HSE gives Ca1 Ga2 O4 (Fd3̄m) a formation energy from the elements of -2.2 eV per atom.

rev-vdW-DF2 gives SrCu3O4 (Pmmm) a formation energy from the elements of -1.2 eV per atom.

r²SCAN gives Pd16S7 (I-43m) a formation energy from the elements of -0.2 eV per atom. When it is measured, the formation enthalpy is -579 kJ/mol, or -0.261 eV per atom (give or take 0.016, at 298 K, by high-temperature mixing calorimetry).

r²SCAN predicts that F4 O4 Ti3 (Pm) has a formation energy from the elements of -3.4 eV per atom.

r²SCAN gives Ce1 H1 N1 (P4/nmm) a formation energy from the elements of -1.2 eV per atom.

r2SCAN+rVV10 gives Al1 K1 O6 Si2 (I4₁/a) a formation energy from the elements of -3.1 eV per atom. As measured, it has a formation enthalpy of -3038.7 kJ/mol (leucite, 298.15 K).

r²SCAN gives Cu1 Li1 O1 (I4/mmm) a formation energy from the elements of -1.3 eV per atom. In experiments on it, the formation enthalpy is -391.9 kJ/mol (powder, 298 K, oxide melt drop solution calorimetry).

r²SCAN gives As1 Ca1 Pt1 (P6₃/mmc) a formation energy from the elements of -1.1 eV per atom.

GGA-PBEsol gives C1 Cu1 Nb2 (P6₃/mmc) a formation energy from the elements of -0.2 eV per atom.

r²SCAN gives Cs2Rb2MoO5 (C2) a formation energy from the elements of -2.0 eV per atom.

r²SCAN gives Ac1 F6 Rh1 (R3̄) a formation energy from the elements of -3.2 eV per atom.

r2SCAN+D4 predicts that Bi1 I1 Pt1 (P3m1) has a formation energy from the elements of -0.2 eV per atom.